Zn2NCl in Pna21 | PBEsol | lattice constant a 6.095 Å | lattice constant b 7.252 Å | lattice constant c 5.882 Å | density 4.604 g/cm³ | mean distance to the nearest neighbour 2.029 Å | shortest distance between two atoms 1.869 Å; vs measured: a = 6.137, b = 7.394, c = 5.94 Å (293 K, X-ray diffraction, on the paper's own axes)